Computed values

With PBEsol, we obtain for Cu2Al3 (P-3m1) ([11-20]–[0001] shear strain: +1.2%) a lowest optical-branch frequency at the BZ center (negative for an imaginary mode) of 126.0 cm⁻¹.
With PET-OMat-S+D3(BJ) (machine-learned potential), we obtain for In3Al2P3N2 (R3m) a formation energy per atom of -0.20 eV atom⁻¹.
Calculations on Ca2Sn2SbP (P4mm) with PBEsol (remark: without LO-TO splitting) yield a highest optical phonon frequency at Γ of 325 cm⁻¹.
Calculations on Hf4BN3 (Pm-3m) with r2SCAN (remark: without LO-TO splitting) yield a highest optical phonon frequency at Γ of 617 cm⁻¹.
With WC, we obtain for Pb2SiO4 (I4/mmm) a volume per atom of 12.7 A^3/atom. Measurements on Pb2SiO4 (C2) find a volume of 16.01 Å³/atom (diffraction).
With HSE06+D3, we obtain for TlSiS3 (P-31m) a ρ of 4.752 g cm⁻³, a mean distance to the closest neighbouring atom of 2.246 Å, a cell length a of 6.295 Å, a lattice parameter c of 6.693 Å and an average Tl-site bond length (6 nearest neighbors) of 2.740 Å.
With DD-RSH-CAM, we obtain for MgScGaS4 (Imma) a computed E_g (direct) of 1.795 eV.
With r2SCAN+D3(BJ), we obtain for Te2Se (P6_3mc) a lowest optical-branch frequency at the BZ center (negative for an imaginary mode) of 20.09 cm⁻¹.
With PBEsol, we obtain for RbBe2F5 (C2) (remark: doubtful) an orientationally averaged effective hole mass (harmonic average) of 4.197 m0.
With HSE06, we obtain for InGa3As2Sb2 (R3m) (biaxially strained by +3% in the (11-20) plane) a total energy per atom referenced to zero strain of 18.55 meV/atom and an average of the two in-plane principal stresses (tension taken as positive) of 3.274 GPa.
With r2SCAN, we obtain for VFeF6 (R-3) (biaxially strained by +1% in the (0001) plane) (remark: doubtful: the reference from which the result counts may be unsound) a total energy per atom referenced to zero strain of -27.64 meV/atom.
With PBEsol+D3(BJ), we obtain for CdZn5S5Se (P3m1) (remark: doubtful: it includes the strain energy of another functional's geometry) a formation energy per atom of -0.77 eV atom⁻¹.